Computed values

Q: What does PET-OMat-S (machine-learned potential) give for cubic lanthanum hexaboride (No. 221)?
A: The B_0 is 172 GPa.
Measurements on it find a bulk modulus of 164 GPa (CaB6 type).

Q: What does DFT-PBEsol give for tetragonal Ca₂HfO₄ (No. 139) (under 15 GPa pressure)?
A: The B_0 is 199 GPa.

Q: What does DFT-r2SCAN give for tetragonal MnPt₅Sb (No. 123)?
A: The B_0 is 196 GPa.

Task: estimate the MACE-MPA-0 (machine-learned potential) result for rhombohedral Zn₂GaBiO₆ (No. 146).
Answer: B_0 164 GPa

Q: What does r2SCAN+D3(BJ) give for hexagonal zirconium disulphide (No. 186) (lattice parameters set to ZrSe₂ values)?
A: The B_0 is 16 GPa.
When ZrS2 (P-3m1) is measured, the bulk modulus is 32.7 GPa (powder, synchrotron XRD without pressure medium).

Q: What does MACE-MPA-0 (machine-learned potential) give for Ga6N2P3As (P3m1)?
A: The B_0 is 79 GPa.

Task: estimate the PET-OMat-S (machine-learned potential) result for tetragonal Zr₂VSb (No. 123).
Answer: B_0 110 GPa

Task: estimate the DFT-HSE06 result for tetragonal Ca₆SiGeO₂ (No. 123).
Answer: B_0 64 GPa